Crystal & Space group & System & Method & Remark & Result & experiment \\
\hline
AuAl$_{3}$In$_{2}$Se$_{8}$ & P$\bar{4}$ & - & evGW0@r2SCAN & - & computed smallest direct gap 1.820 eV; median energy of the optical transitions 6.269 eV & - \\
Sc$_{2}$SSe$_{2}$ & R3m & - & vdW-DF2 & - & electron effective mass 0.97 electron masses & - \\
mercury chromite & I4$_{1}$/amd & - & r²SCAN & - & lattice constant a 6.160 Å; lattice constant c 8.622 Å; density 7.484 g/cm³; mean distance to the nearest neighbour 2.033 Å; shortest distance from Hg to its first shell of neighbours 2.192 Å; longest distance from Hg to its first shell of neighbours 2.192 Å & HgCr2O4 (cubic F, Fd-3m): density 7540 kg/m³ \\
HfO$_{3}$ & Cmcm & +0.5% (010) biaxial strain & r2SCAN+D3(BJ) & - & computed band gap 3.51 eV & - \\
CrRh$_{2}$ & Cm & - & r²SCAN & - & volume 13.0 Å³ per atom & - \\
pyrochlore-type indium pyrosilicate & - & biaxially strained by +2% in the (001) plane, cell otherwise fixed & HSE & - & mean distance to the nearest neighbour 1.884 Å; shortest distance from Si to its first shell of neighbours 1.811 Å; longest distance from Si to its first shell of neighbours 1.832 Å & - \\
Pb3HgTe4 & P-43m & - & GFN1-xTB (tight binding) & without LO-TO splitting & highest zone-center phonon 159 cm⁻¹ & - \\
IrGe & Pnma & - & rMS-RPBEl & - & computed band gap 0.00 eV & band gap 0 eV (a metal, no gap) \\
Sc$_{2}$Sn$_{2}$O$_{7}$ & C2/m & - & GGA-PBEsol & doubtful & hole mass (harmonic mean over directions) 2.358 m_e & - \\
Ba2TiSnO6 & Fm-3m & - & GGA-PBEsol & - & volume 13.3 Å³ per atom & - \\
CsMnFeO$_{6}$ & P$\bar{3}$1m & - & r²SCAN & not the ground state & computed band gap 0.00 eV & - \\
LaCoAs & I4$_{1}$md & - & r²SCAN & doubtful: a missing or small moment may come from starting with too little spin, or none & elastic constant C33 171.9 GPa; elastic constant C44 35.94 GPa & - \\